First-principles data

Formula, Symmetry, System, Functional, Remark, Result, experiment
tetragonal MnCoNi₂, I4/mmm, "(100) surface plane, 3.5 Å slab", LDA, -, DOS near EF (about ±0.2 eV) 1.326 states/eV per atom; degree of spin polarisation around EF -64.37 %; largest atomic spin magnetic moment 3.877 Bohr magnetons, -
cubic RuFeAl₂, Fm3̄m, -, PBEsol+SOC, -, DOS near EF (about ±0.2 eV) 1.041 states/eV per atom; largest atomic spin magnetic moment 1.075 Bohr magnetons; magnitude of the largest atomic orbital magnetic moment 0.072 Bohr magnetons, -
orthorhombic RhNi₃Si₂, Pmc2₁, "(010) surface plane, 13.8 Å slab", LDA, -, DOS near EF (about ±0.2 eV) 0.317 states/eV per atom, -
SrAl, -, "(101̄0) slab, approximately 12 Å thick, with Zn on the outermost Al sites", PBEsol, -, DOS near EF (about ±0.2 eV) 0.881 states/eV per atom, -
Co2PtNiCu4, P3m1, "(11-20) surface, 5.1 Å film", r²SCAN+rVV10, -, DOS near EF (about ±0.2 eV) 0.604 states/eV per atom; degree of spin polarisation around EF -41.65 %; largest atomic spin magnetic moment 2.102 Bohr magnetons, -
tetragonal BaSrBiF₂, I4mm, "(100) surface plane, 8.2 Å slab", HSE12s, doubtful, DOS near EF (about ±0.2 eV) 0.249 states/eV per atom, -
tetragonal ordered Sr₃In₀.₅Al₀.₅, I4/mmm, "(100) surface plane, 14.3 Å slab", r2SCAN, doubtful, DOS near EF (about ±0.2 eV) 0.786 states/eV per atom, -
Ta₄SnC₂P, -, "(112̄0) slab, ≈8-Å-thick layer, indices in the ordered crystal's lattice basis", PBEsol, -, DOS near EF (about ±0.2 eV) 0.594 states/eV per atom, -
orthorhombic Nb₆Mo₅Al, Immm, "(001) surface plane, 20.3 Å slab", optB88-vdW, -, DOS near EF (about ±0.2 eV) 0.807 states/eV per atom, -
orthorhombic YNiGeSi, Cmcm, "(001) surface plane, 8.0 Å slab", PBEsol, -, DOS near EF (about ±0.2 eV) 0.509 states/eV per atom, -
tetragonal BaRuP, P4/nmm, -, r²SCAN+SOC, -, DOS near EF (about ±0.2 eV) 0.572 states/eV per atom, -
trigonal Sr₂Ni₃, P3̄m1, -, HSE06, -, DOS near EF (about ±0.2 eV) 0.537 states/eV per atom, -
monoclinic Pd₈AuZn₂, C2/m, "(001) surface plane, 11.8 Å slab", HSE12, -, DOS near EF (about ±0.2 eV) 0.368 states/eV per atom, -
Ca₆Pt₅Ag, -, "(010) slab, ≈7-Å-thick layer, film plane {110} in the underlying cubic frame, outermost Ca exchanged for Mg", HSE06, doubtful, DOS near EF (about ±0.2 eV) 0.295 states/eV per atom, -
rhombohedral Nb₂CSe₂, R3̄m, -, rVV10, -, DOS near EF (about ±0.2 eV) 0.234 states/eV per atom; G_VRH 35.79 GPa; polycrystalline Young's modulus (Hill) 90.94 GPa; elastic stiffness coefficient c11 231.1 GPa; elastic stiffness coefficient c12 49.20 GPa; elastic stiffness coefficient c13 25.28 GPa, -
HfZrBi, I4mm, "(110) surface, 7.9 Å film", TM, -, DOS near EF (about ±0.2 eV) 1.209 states/eV per atom, -
RuCo3Ni3, R3m, "(11-20) surface, 3.8 Å film", r2SCAN, -, DOS near EF (about ±0.2 eV) 0.932 states/eV per atom; degree of spin polarisation around EF -57.48 %; largest atomic spin magnetic moment 2.156 Bohr magnetons, -
tetragonal Nb₂In₅, P4/mbm, "(100) surface plane, 10.0 Å slab", rev-vdW-DF2, -, DOS near EF (about ±0.2 eV) 0.848 states/eV per atom, -
MgPd6Ga8, R-3, "(0001) surface, 10.3 Å film", rev-vdW-DF2, doubtful, DOS near EF (about ±0.2 eV) 0.330 states/eV per atom, -
orthorhombic HfPdSb, Pnma, "(010) surface plane, 10.9 Å slab", BLYP, -, DOS near EF (about ±0.2 eV) 0.567 states/eV per atom, -
rhombohedral Sc₄RhInGa₂, R3̄m, -, r²SCAN+rVV10+SOC, -, DOS near EF (about ±0.2 eV) 0.449 states/eV per atom, -
tetragonal ZrTi₂In₅, I4/mmm, "(100) surface plane, 4.3 Å slab", PBEsol, -, DOS near EF (about ±0.2 eV) 1.428 states/eV per atom, -
tetragonal Mg₃VRh₄, P4/mmm, "(110) surface plane, 4.3 Å slab", PBEsol+SOC, -, DOS near EF (about ±0.2 eV) 0.838 states/eV per atom; largest atomic spin magnetic moment 0.000 Bohr magnetons, -
TaW4Mo, P-3m1, -, WC, -, DOS near EF (about ±0.2 eV) 0.381 states/eV per atom, -
PrAlGe, I41md, -, HSE06, -, DOS near EF (about ±0.2 eV) 0.107 states/eV per atom; degree of spin polarisation around EF 22.93 %; largest atomic spin magnetic moment 2.004 Bohr magnetons, "ordered moment 2.29 μB (for Pr, at 1.6 K, by neutron diffraction, on a powder)"
Sc3Pt2Ag3, P-62m, "(10-10) surface, 18.8 Å film", r2SCAN, -, DOS near EF (about ±0.2 eV) 0.652 states/eV per atom, -
monoclinic TaSnSSe₃, Pm, -, LDA, -, DOS near EF (about ±0.2 eV) 0.407 states/eV per atom, -
orthorhombic Co₄Ni₃, Immm, "(110) surface plane, 4.0 Å slab", PBEsol, -, DOS near EF (about ±0.2 eV) 1.175 states/eV per atom; degree of spin polarisation around EF -71.93 %; largest atomic spin magnetic moment 1.819 Bohr magnetons, -
HfMn2, P63/mmc, "(10-10) surface, 8.4 Å film", PBEsol, -, DOS near EF (about ±0.2 eV) 1.265 states/eV per atom; degree of spin polarisation around EF 10.76 %; largest atomic spin magnetic moment 2.996 Bohr magnetons, -
Hf2SnSe6, C2/m, -, optB88-vdW, -, DOS near EF (about ±0.2 eV) 0.085 states/eV per atom, -
rhombohedral SnC, R3̄m, "(112̄0) surface plane, 7.1 Å slab", r²SCAN+rVV10, -, DOS near EF (about ±0.2 eV) 0.155 states/eV per atom, -
TaRh2, I41/amd, "(001) surface, 17.9 Å film", r2SCAN, -, DOS near EF (about ±0.2 eV) 0.522 states/eV per atom, -